First-principles data

tetragonal Au2TiMoO6 (P4/mmm, No. 123) by GGA-PBE => atomic volume 12.1 Å³ per atom
orthorhombic ordered In0.5Ga0.5Te (I222, No. 23), -4.5% biaxial strain in the (001) plane by GGA-PBE => atomic volume 29.9 Å³ per atom
orthorhombic Na2FBr (Pmmn, No. 59), -0.8% biaxial strain in the (100) plane by CHGNet 0.3.0 (machine-learned potential) => atomic volume 20.3 Å³ per atom
tetragonal MgCdPb2O4 (I4mm, No. 107), +1.6% biaxial strain in the (001) plane by rVV10 => atomic volume 18.5 Å³ per atom
trigonal Mg2Zn4S3Te3 (P3m1, No. 156) by PET-OMat-S (machine-learned potential) => atomic volume 25.9 Å³ per atom
tetragonal MoPdGe (P4/nmm, No. 129) by r²SCAN => atomic volume 15.9 Å³ per atom
monoclinic WMo3S4Se4 (Pm, No. 6), +1% biaxial strain in the (001) plane by GFN1-xTB (tight binding) (remark: doubtful: it relaxed to a cell whose proportions differ from the given one's by over 8%) => atomic volume 18.9 Å³ per atom
trigonal LiPdO6Cl (P312, No. 149) by PET-OMAD-S (machine-learned potential) => atomic volume 10.5 Å³ per atom
tetragonal Pb3GeTe4 (P4/mmm, No. 123) by LAK => atomic volume 35.6 Å³ per atom
Zr2Ni2ZnGe (Amm2), -1% uniaxial strain along [010] by MACE-MPA-0 (machine-learned potential) => atomic volume 15.3 Å³ per atom
monoclinic SnGeSi2O8 (Pm, No. 6), -1.5% biaxial strain in the (100) plane by GGA-PBEsol => atomic volume 9.2 Å³ per atom
orthorhombic FeCoB2 (Pmn21, No. 31) by MACE-MPA-0 (machine-learned potential) => atomic volume 7.7 Å³ per atom
trigonal In2AlN3 (P3m1, No. 156), -2% biaxial strain in the (10-10) plane by SevenNet-0+D3(BJ) (machine-learned potential) => atomic volume 13.6 Å³ per atom
tetragonal Ba3Si2 (P43212, No. 96) by PET-OMAD-S (machine-learned potential) => atomic volume 32.0 Å³ per atom
orthorhombic HfZrTi2S8 (Pmm2, No. 25) by MACE-MPA-0 (machine-learned potential) => atomic volume 22.3 Å³ per atom
AuAlO2 (R-3m) by LDA => atomic volume 10.8 Å³ per atom
cubic LuYOsAg (F-43m, No. 216) by GGA-PBEsol => atomic volume 19.9 Å³ per atom
monoclinic MgZn5O6 (Cm, No. 8), -3.6% biaxial strain in the (001) plane by GGA-PBE => atomic volume 11.9 Å³ per atom
trigonal BVCSn (P3m1, No. 156) by GGA-PBE => atomic volume 13.4 Å³ per atom
monoclinic ordered NiGe0.25Si0.75 (Pm, No. 6) by PET-OMat-S (machine-learned potential) => atomic volume 12.5 Å³ per atom
orthorhombic TaVSe5 (Cmmm, No. 65) by r²SCAN => atomic volume 36.9 Å³ per atom
trigonal ordered Ge0.125Si0.875C (P3m1, No. 156), -1.5% uniaxial strain along [0001] by PET-OMat-S (machine-learned potential) => atomic volume 10.6 Å³ per atom
orthorhombic ordered Si0.5Sn0.5 (Pmma, No. 51) by GGA-PBEsol => atomic volume 27.1 Å³ per atom
CdCl2 (R-3m), -1% biaxial strain in the (0001) plane by LDA => atomic volume 23.2 Å³ per atom [observed: unstrained CdCl2 (R-3m): volume = 24.94 Å³/atom (diffraction)]